Crystal  Space group  Case  Theory  Volume [Å³ per atom]  expt.
Rb$_2$SrSe$_2$O$_6$  R$\bar{3}$m  -  r2SCAN  18.9  -
TaKSiO$_5$  Imm2  no spin  r2SCAN  13.8  -
CdClF  Pnma  -  r2SCAN+D4  18.5  -
Mo$_6$HgS$_8$  R$\bar{3}$  -  r2SCAN  18.7  -
Zr$_3$Ac$_2$O$_9$  P$\bar{1}$  -  r2SCAN  14.2  -
AgTlS  Pnma  -  r2SCAN  24.3  -
Re$_2$VTa  Fm$\bar{3}$m  -  r2SCAN  15.1  -
KBF$_4$  P$\bar{4}$2$_1$c  -  r2SCAN  14.3  KBF4 (Pnma): volume = 13.97 Å³/atom (diffraction)
PbCa$_2$  Pnma  -  r2SCAN+rVV10  32.0  -
SnCu$_2$Rb$_2$Te$_4$  Fmm2  -  HSE06  32.3  -
PdKRbTe$_2$  Imm2  -  r2SCAN+rVV10  33.3  -
K2NiF4-type MgRb$_2$F$_4$  -  -  r2SCAN  16.3  -
LiGeCl$_3$  R$\bar{3}$  -  r2SCAN  24.6  -
rhombohedral K4TiOS3  R3m  -  HSE06  30.7  -
AlAuS$_2$  R$\bar{3}$m  -  r2SCAN  19.4  -
In$_2$CdCa  P4/mmm  -  r2SCAN  25.1  -
Li$_4$Ca$_3$C$_5$O$_{15}$  C2  -  r2SCAN  11.1  -
Li$_8$GeO$_6$  P31m  -  HSE06  9.0  Li8GeO6 (P63cm): volume = 9.37 Å³/atom (diffraction)
YbSbN2  R-3m  -  PBE  14.7  -
CrSb$_2$S$_4$Br  C2/m  -  r2SCAN+rVV10  22.8  -
MnSr$_2$LiH$_6$  R$\bar{3}$m  -  r2SCAN+rVV10  10.4  -
SnBrCl  P2$_1$/c  -  r2SCAN+rVV10  27.7  -
HfMgLi$_2$S$_4$  I$\bar{4}$  -  r2SCAN  22.5  -
SrCs$_2$P$_6$  P6/m  -  r2SCAN+rVV10  30.1  -
HfNiSb  F-43m  -  r2SCAN  18.7  -
Ta$_3$Pb$_2$TlO$_{10}$  Cmcm  -  r2SCAN  13.8  -
ordered PdGa$_{0.5}$Al$_{0.5}$  P4/mmm  -  r2SCAN  14.3  -
InAgTe$_2$  P$\bar{4}$m2  -  HSE06  34.1  InAgTe2 (I-42d): volume = 33.02 Å³/atom (diffraction)
L12 Ru$_3$Nb  -  -  r2SCAN  14.5  -
Pd$_3$LaB$_2$  P6/mmm  -  r2SCAN  14.5  -
4H-PbI$_2$  P6$_3$mc  -  rev-vdW-DF2  42.5  volume = 41.84 Å³/atom (diffraction)
AgICl$_4$  I4/mcm  -  r2SCAN+D4  26.1  -